{"formula": "β-cristobalite SiO2", "sg": "Fd-3m, cubic", "case": "(110) biaxial strain, ε = +2%", "xc": "non-SCC DFTB (tight binding)", "volume [Å³/atom]": 17, "measured": "unstrained SiO2 (Fd-3m): volume 15.04 Å³/atom (diffraction)"}
{"formula": "Al5GaP6 (aluminum gallium phosphide)", "sg": "P31m, trigonal", "xc": "DFT-PBEsol", "volume [Å³/atom]": 21}
{"formula": "CuCr4AlTe8 (copper chromium aluminum telluride)", "sg": "F-43m, cubic", "case": "-1.2% axial strain in the [110] direction", "xc": "MACE-MPA-0 (machine-learned potential)", "volume [Å³/atom]": 26}
{"formula": "RuIrO4 (ruthenium iridium oxide)", "sg": "Cmmm, orthorhombic", "case": "(100) biaxial strain, ε = -0.75%", "xc": "DFT (r2SCAN)", "volume [Å³/atom]": 10}